DFT results

Compound	Space group	Case	Theory	Remark	Result	observed
Au$_5$CuBi$_4$ (110)	#79	film thickness 12.1 Å	r2SCAN	-	DOS within ~0.2 eV of E$_F$ 0.472 states/eV per atom	-
WAs4	C2/c	-	r2SCAN	-	average distance between W and its 6 nearest neighbours 2.539 angstrom	-
Cs$_2$AgPbCl$_6$	#139	-	r2SCAN+SOC	-	DOS within ~0.4 eV of E$_F$ 0.149 states/eV per atom	-
Sc$_2$Hf$_3$Co$_2$	#2	-	HSE12	-	DOS within ~0.4 eV of E$_F$ 0.702 states/eV per atom	-
Co3N	P6322	Br substituting for N, 1 in 6	r2SCAN	-	DOS within ~0.4 eV of E$_F$ 0.760 states/eV per atom; spin polarization P close to the Fermi level -55.34 %; total magnetic moment per cell 29.71 μ_B; largest atomic spin magnetic moment 1.952 μ_B	-
Cu$_2$CdGeS$_4$	#121	-	PBEsol	-	average electron effective mass 0.08 mₑ	-
Ba$_2$WO$_5$	#62	W-site Sc, substituted fraction x = 1/4	PBEsol	-	total magnetic moment per cell 3 μ_B; largest atomic spin magnetic moment 0.740 μ_B	-
HfZr$_2$TaSe$_8$	#10	Se-site S (site 3 of 4), substituted fraction x = 1/16	r2SCAN	-	DOS within ~0.4 eV of E$_F$ 0.290 states/eV per atom	-
NbCoAl$_5$	#123	neutral Al vacancy defect (12-fold site), 28-atom simulation cell	HSE06	-	DOS within ~0.4 eV of E$_F$ 0.292 states/eV per atom	-
Li$_2$AlGaSe$_4$	#7	-	HSE06	-	theoretical bandgap energy 3.45 eV	-
TiO$_2$(B)	#12	-	HSE06	-	average distance between Ti and its 5 nearest neighbours 1.921 angstrom	-
PdSiS3	C2/m	Sb substituting for Pd, 1 in 6	rVV10	doubtful: the moment doesn't fit the electron count, so bands are partly filled on this k-mesh	total magnetic moment per cell 0.777 μ_B; largest atomic spin magnetic moment 0.353 μ_B	-
V3Pd5	Cmmm	neutral Pd-on-V antisite (next to 8 Pd and 4 V), 32-atom cell, V-rich	MACE-MPA-0 (machine-learned potential)	-	E$_{form}$ 0.09 eV	-
ZnSe	#36	-	vdW-DF2	-	Voigt–Reuss–Hill shear modulus 22.85 GPa; Hill-averaged Young's modulus 58.83 GPa; VRH Poisson's ratio 0.287; isotropic aggregate V$_P$ 4.047 km/s; polycrystalline transverse sound velocity 2.212 km/s; θ$_D$^el 249.0 K	ZnSe (F-43m): shear modulus 29.1 GPa, longitudinal speed of sound 4.37 km/s, transverse speed of sound 2.46 km/s; ZnSe (cubic, F-43m): Young's modulus 67.2 GPa; ZnSe (sphalerite, F-43m): Poisson's ratio 0.28 (CVD material); ZnSe (zincblende, F-43m): Debye temperature 271 K (calorimetric, low-temperature limit)
CdSn$_2$O$_2$Br$_2$	-	O-site N in a sheet, x_N = 16.7%	PBEsol	-	total magnetic moment per cell 1 μ_B; largest atomic spin magnetic moment 0.241 μ_B	-
Sc$_3$Ga	#221	Ga-site Si, x_Si = 12.5%	r2SCAN	-	lattice parameter a 4.366 angstrom; mean dopant–neighbour distance over the 12 closest atoms 3.038 angstrom; lattice volume change on a per-atom basis -0.659 %	-
Rb$_2$ThSnS$_4$	#10	neutral Sn vacancy defect, 32-atom simulation cell	HSE06	doubtful	theoretical largest gap near E$_F$ 1.312 eV	-
CaTiIr$_2$Ge	#119	-	optB88-vdW	-	DOS within ~0.4 eV of E$_F$ 0.694 states/eV per atom	-
Mn$_4$FePtNi$_4$	-	(110)-cut slab, ~9 Å thick, indexed on the ordered crystal's axes	r2SCAN	-	work function φ 3.88 eV	-
orthorhombic Cd3 S1 Se1 Te1	Imm2	-	PBEsol	doubtful: it relaxed to a cell whose proportions differ from the given one's by over 8%	cell volume per atom 28.9 Å³/atom	-
Y$_3$AgIn$_3$Ge$_2$	#157	neutral Ag interstitial, supercell size: 27 atoms, reference: pure elements	PET-OMat-S (machine-learned potential)	-	E$_{form}$ 2.51 eV	-
In4SnTe5	I4/mmm	(110) surface, 12.4 Å film	PBEsol	-	work function φ 4.35 eV	-
BaLaNi2As2	P-3m1	(11-20) surface, 8.2 Å film	HSEsol	-	work function φ 3.51 eV	-
alpha-Zn$_3$V$_2$O$_8$	-	Zn-site Au (site 2 of 2), substituted fraction x = 1/6	PBEsol	-	substitution energy 4.46 eV	-